Simulation summary

When Hf₁₀MnSn₇ (P3̄1m) is calculated with GGA-PBE, the max. atomic spin moment m_s is 0.000 Bohr magnetons.
We ran GGA-PBE on a two-dimensional (2D) nanosheet of CoCl₂ (cobalt dichloride) (ε_biax = +1.2% in plane) and found that its max. atomic spin moment m_s is 2.517 Bohr magnetons, its strain energy is 1.614 meV atom⁻¹ and its mean in-plane 2D stress (positive = tensile) is 0.579 N/m.
We ran RPBE on La₂ScTiO₆ (P4/mmm) (under 8 GPa) (remark: doubtful) and found that its max. atomic spin moment m_s is 0.265 Bohr magnetons.
When MnNi₃B₂C₂ (P6̄m2) is calculated with GGA-PBE (remark: doubtful), the max. atomic spin moment m_s is 0.735 Bohr magnetons.
When As₂FeAlO₆ (Pmm2) is calculated with rev-vdW-DF2, the max. atomic spin moment m_s is 3.828 Bohr magnetons.
When Rb₃NiO₃ (P2₁/c) is calculated with r²SCAN, the max. atomic spin moment m_s is 1.820 Bohr magnetons.
When BaMn4O8 (I4/m) is calculated with r²SCAN, the max. atomic spin moment m_s is 3.460 Bohr magnetons.
We ran GGA-PBEsol on BaSrFeBiO6 (F-43m) (at 6 GPa) (remark: not the ground state) and found that its max. atomic spin moment m_s is 2.255 Bohr magnetons.
Measurements on Li2NiW2O8 (P-1) find an ordered moment of 1.8 μB (for Ni, at 1.5 K, by neutron diffraction, on a powder). When Li₂NiW₂O₈ (P1̄) (-0.5% isotropic strain within the (010) plane) is calculated with GGA-PBE, the max. atomic spin moment m_s is 1.633 Bohr magnetons.
When CoTaSi₂ (Pnma) is calculated with GGA-PBE, the max. atomic spin moment m_s is 0.000 Bohr magnetons.
Measurements on unstrained NiCl2 (R-3m) find an ordered moment of 2.11 μB (for Ni). When CdCl2-type NiCl2 (R-3m) (+1% biaxial strain in the (0001) plane) is calculated with DFT-LDA, the max. atomic spin moment m_s is 1.357 Bohr magnetons, the strain energy is 1.574 meV atom⁻¹ and the average in-plane stress (σ_xx + σ_yy)/2 (tensile > 0) is 1.389 GPa.
We ran GGA-PBEsol on NbW₃CrN₅ (P3m1) (under biaxial strain of -1.5% in the (0001) plane, other dimensions fixed) (remark: doubtful) and found that its max. atomic spin moment m_s is 0.334 Bohr magnetons.
We ran HSE on a two-dimensional (2D) nanosheet of ordered TiCl₁.₅Br₁.₅ and found that its max. atomic spin moment m_s is 0.906 Bohr magnetons.
When BaZn₂V₂O₈ (P3̄m1) is calculated with PBE+U, the max. atomic spin moment m_s is 0.000 Bohr magnetons.
When NiCu₂ (Fm3̄m) (lattice fixed to that of NiPt₂) is calculated with PW91, the max. atomic spin moment m_s is 0.000 Bohr magnetons.
When NaVO2 (C2/m) is measured, the ordered moment is 0.98 μB (powder, for V). We ran PBE+U on NaVO₂ (R3̄m) (remark: not the ground state) and found that its max. atomic spin moment m_s is 1.734 Bohr magnetons.
We ran GGA-PBE on AgCrSSe (R3m) and found that its max. atomic spin moment m_s is 2.760 Bohr magnetons and its directional harmonic mean hole mass ⟨1/m_h*⟩⁻¹ is 1.815 m_0.
When ilmenite-type manganese metastannate (R3̄) (+3% isotropic strain within the (0001) plane) is calculated with GGA-PBEsol, the max. atomic spin moment m_s is 4.334 Bohr magnetons.
We ran r²SCAN on RbCoSiO₄ (Pnma) and found that its max. atomic spin moment m_s is 3.000 Bohr magnetons.
We ran r²SCAN on CoNiSnO₄ (Imma) and found that its max. atomic spin moment m_s is 2.630 Bohr magnetons.
When Cs₂LiFeF₆ (P3̄m1) is calculated with r²SCAN, the max. atomic spin moment m_s is 4.238 Bohr magnetons.
We ran r²SCAN on Rb₂Co₂Si₂O₇ (P3̄1m) and found that its max. atomic spin moment m_s is 2.710 Bohr magnetons.
When Sb₂Ni₂Al₂O₉ (Pbam) is calculated with PBE+U, the max. atomic spin moment m_s is 1.680 Bohr magnetons.
We ran LDA+U on Ba₂FeNbO₆ (BFN) (P4/mmm) (ordered, space group P4/mmm, 67% unlike pairs) and found that its max. atomic spin moment m_s is 4.172 Bohr magnetons.